Simulation summary

formula	space group	system	method	result	expt.
L10 NbIr	-	(110) plane strained biaxially by +0.8%	DFT-r2SCAN	lattice parameter a 2.858 Å; c 3.902 Å; D_calc 14.86 g/cc; average nearest-neighbor distance 2.795 Å; smallest first-neighbour distance of niobium 2.795 Å; distance from Nb to its farthest first-shell neighbor 2.858 Å	unstrained NbIr (L1_0, P4/mmm): density = 15.2 g/cm³; unstrained NbIr (P4/mmm): a = 2.85, c = 3.861 Å (diffraction)
CsLiSnBr4Cl2	C2	(001) plane strained biaxially by -3%	DFT-HSE06	lattice parameter a 6.616 Å; b-axis length 11.64 Å; c 8.255 Å; D_calc 3.394 g/cc; average nearest-neighbor distance 2.637 Å; smallest first-neighbour distance of bromine 2.603 Å	-